Simulation summary

With AM05, we obtain for tetragonal Ti2Fe2Ir2SnAl (P-4m2) a magnetization M of 0.13 μ_B/atom. With r2SCAN-L, we obtain for orthorhombic HfRh5 (Cmmm) a mean density of states in a window of roughly ±0.2 eV centred on E_F of 1.149 states/eV per atom. With DFT-LDA, we obtain for Pt3AgAu (Cm) (Cm order) (remark: doubtful: it includes the strain energy of another functional's geometry) a formation energy of 0.02 eV per atom. Calculations on trigonal Pb4GeSi7 (P3m1) (pressure: 8 GPa) with r2SCAN meta-GGA yield a mean density of states in a window of roughly ±0.4 eV centred on E_F of 0.253 states/eV per atom. With HSE06 hybrid DFT, we obtain for tetragonal La4Ni6Pt2SiGe7 (I-42m) a V/N of 17.3 Å3/atom. Calculations on monoclinic Y5Mo2O12 (C2/m) (-1.5% strain applied along the [100] axis) with HSE06 hybrid DFT yield a magnetization M of 0.05 μ_B/atom. Calculations on monoclinic BaSrNb4O12 (P2/m) with LAK yield a calculated band gap of 3.22 eV. In the lab, Sr0.5Ba0.5Nb2O6 (tetragonal tungsten bronze, P4bm) shows a band gap of 3.26 eV (ceramic, spectroscopic ellipsometry). With OFR2, we obtain for monoclinic Na4GaCl5 (C2/m) (remark: doubtful: it includes the strain energy of another functional's geometry) a formation energy of -1.66 eV per atom. Calculations on tetragonal ZrTiNi2Si2 (P-4m2) with SevenNet-l3i5 (machine-learned potential) yield a compression modulus of 161 GPa. With HSE12, we obtain for tetragonal AgIn5 (I4/mcm) (pressure: 3 GPa) a calculated band gap of 0.00 eV. Calculations on orthorhombic Mg3SSe2 (Immm) with r2SCAN meta-GGA yield a calculated band gap of 2.65 eV. Calculations on trigonal CoPtPd2Si5 (P3m1) with PET-OMat-S (machine-learned potential) yield a softest optical mode frequency at q = 0 (negative if unstable) of 20.91 cm-1. Calculations on orthorhombic Cs4Ge2Cl4IBr3 (Amm2) with MACE-MPA-0 (machine-learned potential) yield a V/N of 38.9 Å3/atom. Calculations on tetragonal Pd2CoIn (P4/mmm) with WC yield a magnetization M of 0.46 μ_B/atom. With HSE06 hybrid DFT, we obtain for tetragonal CaCoGe (P4/nmm) (pressure: 6 GPa) a V/N of 17.3 Å3/atom. Calculations on C10F8 (P21/c) with PBEsol+D3(BJ) yield a calculated band gap of 2.98 eV.